Computed values

AlCuNi(110) surface (F-43m, No. 216), t<sub>film</sub> = 5.9 Å by DFT-LDA -> work function 4.66 eV
W<sub>2</sub>V, (001)-oriented film, ~13 Å slab cut parallel to the {110} planes of the cubic parent structure by r2SCAN meta-GGA -> work function 4.84 eV
L21 Co<sub>2</sub>MnSi(110) surface, t<sub>film</sub> = 3.9 Å by DFT (PBEsol) -> work function 4.73 eV
GaAuLi<sub>2</sub>(110) surface (F-43m, No. 216), t<sub>film</sub> = 6.5 Å by r2SCAN meta-GGA -> work function 3.71 eV
Cu (Fm-3m), (111) surface, 10.3 Å film by DFT (PBE) -> work function 4.79 eV; vs experimental value: work function = 4.89 eV (fcc, single crystal, (111) face)
AgAu<sub>2</sub>(11-20) surface (P-3m1, No. 164), t<sub>film</sub> = 7.2 Å by DFT (PBEsol) -> work function 4.83 eV
MoP, (11-20) film, about 10 Å thick, with N for the outermost P by DFT (PBEsol) -> work function 4.08 eV
In<sub>2</sub>Pd(010) surface (I4/mmm, No. 139), t<sub>film</sub> = 9.1 Å by DFT-LDA -> work function 4.56 eV
CaB<sub>6</sub>(110) surface (Pm-3m, No. 221), t<sub>film</sub> = 14.7 Å by DFT (PBE) -> work function 5.07 eV; vs experimental value: CaB6 (Pm-3m): work function = 2.86 eV (thermionic emitter)
AgLi<sub>2</sub>P(0001) surface (P6<sub>3</sub>/mmc, No. 194), t<sub>film</sub> = 11.4 Å by DFT (PBEsol) -> work function 1.94 eV
AlNiZr(10-10) surface (P-62m, No. 189), t<sub>film</sub> = 11.9 Å by r2SCAN meta-GGA -> work function 3.72 eV
ThS(110) surface (Fm-3m, No. 225), t<sub>film</sub> = 8.0 Å by r2SCAN+SOC -> work function 3.10 eV; vs experimental value: ThS (Fm-3m): work function = 3.4 eV (Richardson constant 100 A/cm2K2)
Ca<sub>2</sub>N(11-20) surface (R-3m, No. 166), t<sub>film</sub> = 3.6 Å by r2SCAN+rVV10 (remark: doubtful) -> work function 2.09 eV; vs experimental value: Ca2N (R-3m): work function = 2.6 eV (photoemission)
MoW(010) surface (Cmme, No. 67), t<sub>film</sub> = 4.4 Å by r2SCAN meta-GGA -> work function 4.54 eV
IrTiSi<sub>2</sub>, (100)-oriented film, ~8 Å thick, indexed on the ordered crystal's axes, outermost Ir replaced by Co by DFT (PBEsol) -> work function 4.70 eV
Pt<sub>2</sub>GeSi, (100)-oriented film, ~7 Å thick, indexed on the ordered crystal's axes by DFT-LDA -> work function 5.03 eV
WReS2Te2 (Pm), sheet, 2 layers by r2SCAN+rVV10 (remark: doubtful) -> work function 3.93 eV
TiSi2-type TiGe<sub>2</sub>(100) surface, t<sub>film</sub> = 6.2 Å by BLYP -> work function 3.53 eV
PdPtGeSi(010) surface (P2<sub>1</sub>/m, No. 11), t<sub>film</sub> = 5.4 Å by DFT (PBEsol) -> work function 4.59 eV
Ti2O, (10-11) film, about 11 Å thick, with Co for the outermost Ti by DFT (PBE) -> work function 4.26 eV
body-centered cubic K(111) surface, t<sub>film</sub> = 16.6 Å by DFT (PBE) -> work function 2.15 eV; vs experimental value: K (bcc, Im-3m): work function = 2.24 eV
MnFeSe2 (P-4m2), sheet, 4 layers by DFT (PBEsol) -> work function 4.29 eV
PbSiGe<sub>2</sub>(11-20) surface (R3m, No. 160), t<sub>film</sub> = 6.3 Å by DFT (PBE) -> work function 4.19 eV
Al<sub>2</sub>PtRh(110) surface (P4/mmm, No. 123), t<sub>film</sub> = 11.0 Å by DFT (PBEsol) -> work function 4.89 eV
3R-TaS<sub>2</sub>, 2D sheet, 1 ML by DFT-LDA -> work function 6.17 eV; vs experimental value: TaS2 (P63/mmc): work function = 5.6 eV
bcc In(111) surface, t<sub>film</sub> = 18.7 Å by r2SCAN+rVV10 -> work function 3.90 eV; vs experimental value: In (tetragonal, In type, I4/mmm): work function = 4.08 eV
Zn<sub>3</sub>Li(0001) surface (P6<sub>3</sub>/mmc, No. 194), t<sub>film</sub> = 6.6 Å by DFT (PBE) -> work function 4.18 eV
Sb<sub>2</sub>SeTe<sub>2</sub>, As-for-Te substitution (6-fold site) in a sheet, 7.14% As-doped by PBE+D3(BJ) (remark: doubtful) -> work function 5.38 eV
rock-salt LuS(001) surface (Fm-3m, No. 225), t<sub>film</sub> = 15.9 Å by DFT (PBE) -> work function 2.46 eV
HfNiSi2 (Pmn21), (100) surface, 3.8 Å film by r2SCAN meta-GGA -> work function 4.43 eV
Ta2GeTe (Imm2), (010) surface, 3.6 Å film by DFT (PBEsol) -> work function 4.55 eV
RuScGe(10-10) surface (P-62m, No. 189), t<sub>film</sub> = 17.8 Å by DFT (PBEsol) -> work function 4.01 eV